Computed values

We ran PBE on CoRhCuTa (No. 47) (under 7.5 GPa pressure) and found that its a-axis length is 3.930 Å, its unit cell dimension b is 3.809 Å, its cell length c is 3.479 Å, its density is 12.96 g cm⁻³, its mean NN distance is 2.579 Å and its mean distance d_avg of the 12 nearest atoms from the Cu site is 2.647 Å. We ran LDA on Co3Ti3GeSi2 (No. 189) and found that its enthalpy of formation is -0.81 eV atom⁻¹. We ran PBE on Co3CdO4 (No. 221) (remark: not the ground state) and found that its DOS near EF (about ±0.2 eV) is 1.511 states/eV per atom, its spin polarisation near the Fermi level is -86.01 % and its maximum spin magnetic moment on a single atom is 2.527 μ_B. We ran PBEsol on NiSi (nickel monosilicide) (No. 59) ((010)-plane biaxial strain: +1.2%) (remark: without LO-TO splitting) and found that its highest optical phonon frequency at Γ is 400 cm-1. As measured, NiSi (Pnma) has a highest zone-centre phonon of 398 cm⁻¹ (film, Raman scattering at room temperature). When PdPtCo2 (No. 47) ((001)-plane biaxial strain: -0.75%) is calculated with PET-OMat-S (machine-learned potential), the atomic volume is 13.2 Å3/atom. We ran optB88-vdW+U on HfPbBa2O6 (No. 123) (remark: doubtful) and found that its hole eff. mass (directional harmonic avg.) is 1.211 m_0. We ran rev-vdW-DF2 on Sn2Zr2SSe7 (P3m1) and found that its average electron effective mass is 0.42 m_0. We ran MACE-MPA-0+D3(BJ) (machine-learned potential) on SnAl2CdO6 (No. 164) and found that its enthalpy of formation is -2.24 eV atom⁻¹.